First-principles data

compound	space group	theory	remark	result	observed
Cd4SSeTe2	R3m	PET-OMAD-S (machine-learned potential)	-	second-order elastic constant C$_{44}$ 12.72 GPa; VRH Poisson's ratio 0.352; polycrystalline longitudinal sound velocity 3.421 km s⁻¹; transverse acoustic velocity v$_T$ in polycrystalline form 1.634 km s⁻¹; elastic Debye temperature θ$_D$ 175.8 K	-
LaRe$_3$Si$_2$	P6/mmm	SevenNet-l3i5 (machine-learned potential)	doubtful: it relaxed to a cell whose proportions differ from the given one's by over 8%	second-order elastic constant C$_{44}$ 49.79 GPa	-
YSc$_2$N$_3$	P$\bar{3}$m1	PBE	doubtful	second-order elastic constant C$_{44}$ 131.0 GPa; VRH Poisson's ratio 0.202; polycrystalline longitudinal sound velocity 8.606 km s⁻¹; transverse acoustic velocity v$_T$ in polycrystalline form 5.259 km s⁻¹; elastic Debye temperature θ$_D$ 743.3 K	-
Cd$_5$Zn$_3$S$_7$Se	P3m1	Stillinger-Weber (force field)	-	second-order elastic constant C$_{44}$ 33.77 GPa; VRH Poisson's ratio 0.275; polycrystalline longitudinal sound velocity 5.095 km s⁻¹; transverse acoustic velocity v$_T$ in polycrystalline form 2.839 km s⁻¹; elastic Debye temperature θ$_D$ 330.4 K	-
La$_2$RuAlO$_6$	P4/mmm	PET-OMat-S (machine-learned potential)	-	second-order elastic constant C$_{44}$ 30.35 GPa	-
Nb3ReS8	No. 160	LDA	-	second-order elastic constant C$_{44}$ 21.78 GPa	-
InGa$_2$N$_3$	P6$_3$mc	GFN1-xTB (tight binding)	-	second-order elastic constant C$_{44}$ 34.43 GPa; VRH Poisson's ratio 0.299; H$_V$ (empirical estimate) 6.362 GPa; polycrystalline longitudinal sound velocity 5.056 km s⁻¹; transverse acoustic velocity v$_T$ in polycrystalline form 2.709 km s⁻¹; elastic Debye temperature θ$_D$ 371.2 K	-
rhombohedral Bi	R-3m	PET-OMAD-S (machine-learned potential)	-	second-order elastic constant C$_{44}$ 16.78 GPa; VRH Poisson's ratio 0.316; polycrystalline longitudinal sound velocity 2.300 km s⁻¹; transverse acoustic velocity v$_T$ in polycrystalline form 1.193 km s⁻¹; elastic Debye temperature θ$_D$ 122.2 K	C44 = 11.5 GPa (at 290 K, by ultrasonic pulse echo overlap, on a single crystal), Poisson's ratio = 0.33 (polycrystal, 295 K), longitudinal speed of sound = 2.18 km/s (bulk (plate) velocity), transverse speed of sound = 1.1 km/s (293 K, isotropic solid), Debye temperature = 119 K (rhombohedral)
HgCd$_2$S$_2$Se	P3m1	MACE-MPA-0 (machine-learned potential)	-	second-order elastic constant C$_{44}$ 11.24 GPa; VRH Poisson's ratio 0.371; polycrystalline longitudinal sound velocity 3.336 km s⁻¹; transverse acoustic velocity v$_T$ in polycrystalline form 1.508 km s⁻¹; elastic Debye temperature θ$_D$ 167.0 K	-
LaYTi$_2$O$_6$	P4/mmm	MACE-MPA-0 (machine-learned potential)	-	second-order elastic constant C$_{44}$ 57.31 GPa	-
t-Te	-	PET-OMat-S (machine-learned potential)	doubtful: it relaxed to a cell whose proportions differ from the given one's by over 8%	second-order elastic constant C$_{44}$ 22.79 GPa; VRH Poisson's ratio 0.295; polycrystalline longitudinal sound velocity 2.570 km s⁻¹; transverse acoustic velocity v$_T$ in polycrystalline form 1.387 km s⁻¹; elastic Debye temperature θ$_D$ 140.6 K	C44 = 30.94 GPa (trigonal, single crystal, 298 K), Poisson's ratio = 0.33 (hexagonal), longitudinal speed of sound = 2610 m/s (hexagonal, 293 K), transverse speed of sound = 1.41 km/s (polycrystal, 98% dense, ultrasonic pulse-echo), Debye temperature = 153 K (trigonal)
SrCaSTe	R3m	MACE-MPA-0 (machine-learned potential)	-	second-order elastic constant C$_{44}$ 31.41 GPa	-